Calculated properties

Calculations on PdSe2Br2Cl4 (P-1) with rVV10 yield an orientationally averaged effective hole mass (harmonic average) of 1.519 m_0, a shear modulus (VRH average) of 4.88 GPa, a VRH Young's modulus of 13.23 GPa and a Hill-averaged Poisson ratio of 0.357. With DFT-r2SCAN, we obtain for HfPtSi (P63mc, hexagonal) (remark: doubtful) an intrinsic resistivity at 300 K of 64.2 μΩ·cm. With DD-r2SCANH, we obtain for CaMgSe2 (Cmcm) a calculated band gap of 3.95 eV. Calculations on SnO (Pmn21) (+2.4% shear strain between [100] and [001]) with DFT-HSE06 yield a calculated band gap of 2.08 eV. When unstrained SnO (P4/nmm) is measured, the band gap is 0.7 eV. With DFT-r2SCAN, we obtain for In5Ge (P2/m, monoclinic) a theoretical density of 7.093 g/cm^3 and a nearest-neighbor distance averaged over all atoms of 3.088 Å. Calculations on 4H-SiC (P63mc) (at 5 GPa) with DFT-PBEsol yield an average volume per atom of 10.1 Å³/atom. In the lab, SiC (R3m) at ambient pressure shows a volume of 10.35 Å³/atom (diffraction). With DFT-PBEsol, we obtain for NaLiSeO4 (I-4, tetragonal) a calculated smallest direct gap of 4.210 eV. Calculations on LiSn2I5 (C2) (-1% uniaxial strain along [100]) with GLLB-SC yield a calculated smallest direct gap of 2.241 eV. With DFT-HSE06, we obtain for KTaF6 (Fm-3m, cubic) (remark: doubtful) an effective mass of electrons of 7.16 m_0. Calculations on Ba2HgO2Br2 (C2/m, monoclinic) (-1.2% uniaxial strain along [001]) with r2SCAN+D4 yield a total (electronic + ionic) dielectric constant of 9.3. Calculations on BeCd3TeS3 (R3m, rhombohedral) with GAM yield a single-crystal elastic constant C33 of 85.40 GPa, a single-crystal elastic constant C44 of 19.77 GPa, a Hill-averaged Poisson ratio of 0.306, a polycrystalline longitudinal sound velocity of 4.064 km s⁻¹, a vt (polycrystal) of 2.148 km s⁻¹ and a Debye temperature (elastic) of 241.6 K. Calculations on YZrInGa (P4mm, tetragonal) with optB88-vdW (remark: doubtful: it includes the strain energy of another functional's geometry) yield a ΔHf of -0.45 eV per atom. With PET-OMat-S (machine-learned potential), we obtain for Sc4NiCu3 (P4/mmm) a lowest zone-centre optic mode frequency (negative when imaginary) of 70.50 cm-1. With OFR2, we obtain for Hf2Nb2CN3 (Pmmm) a ΔHf of -1.48 eV per atom. Calculations on Sb2GeO5 (Cmc21, orthorhombic) with DFT-r2SCAN yield a one-third of the trace of the high-frequency dielectric tensor of 4.561 and a directionally averaged long-wavelength refractive index of 2.136. With DFT-PBEsol, we obtain for CaZn3Se3Te (R3m, rhombohedral) (remark: doubtful) a one-third of the trace of the high-frequency dielectric tensor of 6.997 and a directionally averaged long-wavelength refractive index of 2.645.